{"formula": "Heusler-type Mn3Si", "xc": "SevenNet-l3i5 (machine-learned potential)", "formation energy per atom [eV per atom]": -0.36, "lab value": "formation enthalpy = -136.8 kJ/mol, or -0.35451 eV/atom"}
{"formula": "ZrTi6N7", "sg": "C2/m", "xc": "SCAN", "remark": "doubtful: it includes the strain energy of another functional's geometry", "formation energy per atom [eV per atom]": -1.95}
{"formula": "CdO3Sn", "sg": "C2/m", "xc": "DFT (PBE)", "formation energy per atom [eV per atom]": -1.36}
{"formula": "AlAs2CuZn", "sg": "Pmmm", "xc": "SevenNet-l3i5 (machine-learned potential)", "formation energy per atom [eV per atom]": 0.12}
{"formula": "BaCd2PSb", "sg": "P3m1", "xc": "MACE-MPA-0 (machine-learned potential)", "formation energy per atom [eV per atom]": -0.54}
{"formula": "MnPtSb", "sg": "I-4m2", "xc": "DFT (PBE)", "remark": "not the ground state", "formation energy per atom [eV per atom]": -0.32}
{"formula": "Ga2La", "sg": "P6/mmm", "xc": "DFT (PBEsol)", "formation energy per atom [eV per atom]": -0.71, "lab value": "formation enthalpy = -207.6 kJ/mol (298 K, direct synthesis calorimetry)"}
{"formula": "AlGa5Sb6", "sg": "Cm", "xc": "DFT (PBE)", "formation energy per atom [eV per atom]": -0.15}